First-principles data

Task: estimate the GAM result for a neutral Mg vacancy (site 1 of 2) in Mg3AgIn12 (space group P4/mmm) (32-atom cell).
Answer: density of states N(E) averaged over approximately EF ± 0.4 eV 0.448 states/eV per atom

Q: What does HISS give for Zr₃GeO₈ (space group P4̄3m)?
A: The isotropic shear modulus μ (Hill approximation) is 111.1 GPa, the Hill-averaged Young's modulus is 291.0 GPa, the frequency of the highest optical mode at Γ in the computed cell is 802.6 1/cm, the Poisson's ratio νH in the Hill approximation is 0.309, the speed of sound (longitudinal, polycrystalline) is 8.079 km s⁻¹ and the polycrystalline shear wave velocity is 4.244 km s⁻¹.

Q: What does r²SCAN+rVV10 give for the (110) surface of TiMoN (space group I4₁md) (film 4.4 angstroms in thickness)?
A: The density of states N(E) averaged over approximately EF ± 0.2 eV is 0.888 states/eV per atom.

In the lab, TlGaSe2 (I4/mcm) shows a volume of 26.01 Å³/atom (diffraction).
Task: estimate the HSE06 result for TlGaSe2 (space group I4/mcm).
Answer: average volume per atom 26.9 Å³ per atom

Q: What does r2SCAN give for the (110) surface of Y₄CN (space group Imma) (film 5.0 angstroms in thickness)?
A: The vacuum work function is 2.61 eV.

Q: What does PBEsol give for Ti₃Au₅ (space group P4/mmm)?
A: The magnetization M is 0.06 Bohr magnetons per atom.

Q: What does HSE12s give for neutral H in an interstitial position in Y₂ZnAl (space group P4/mmm) (supercell of 32 atoms)?
A: The density of states N(E) averaged over approximately EF ± 0.4 eV is 0.456 states/eV per atom.

Task: estimate the optPBE-vdW result for MoW3Si4Ge4 (space group Immm) (remark: doubtful: it includes the strain energy of another functional's geometry).
Answer: ΔEf -0.03 eV/atom

Task: estimate the TM result for the (110) surface of Tl₄ZrTe₄ (space group C2/m) (film 16.2 angstroms in thickness) (remark: doubtful: it includes the strain energy of another functional's geometry).
Answer: surface formation energy 0.36 J/m2

Q: What does r2SCAN give for a neutral Al-on-Sb antisite (site 5 of 6) in Ga₆AlAsSb₆ (space group R3m) (supercell of 42 atoms)?
A: The density of states N(E) averaged over approximately EF ± 0.4 eV is 0.169 states/eV per atom.

Q: What does PBEsol give for a neutral Ga-on-Ag antisite in SrAg₂GaSn (space group I4mm) (25-atom supercell, referenced to the pure elements)?
A: The E_f is -0.29 eV.

Q: What does LDA give for a neutral N vacancy in B1 ScN (Sc-rich environment, 32 atoms per supercell) (remark: doubtful: it includes the strain energy of another functional's geometry)?
A: The E_f is -0.70 eV.